First-principles data

Formula & Space group & Method & Calculated energy band gap [eV] & experimental value \\
\hline
anatase titanium(IV) oxide & - & r2SCANh & 3.40 & band gap = 3.4 eV \\
barium lanthanum copper selenide BaLaCuSe3 & No. 62 & HSE & 1.98 & - \\
chromium technetium sulfide Cr2TcS4 & No. 12 & HSE & 0.85 & - \\
LuLiTeS & No. 160 & HSE & 1.69 & - \\
AlZnON & No. 26 & r2SCANh & 3.30 & - \\
Hf-Ir-Zn compound HfIrZn & No. 62 & r²SCAN & 0.00 & - \\
MgNbPd6 & P4/mmm & r²SCAN & 0.00 & - \\
Ba-Ag-Au compound Ba3Ag4Au4 & No. 71 & r²SCAN & 0.00 & - \\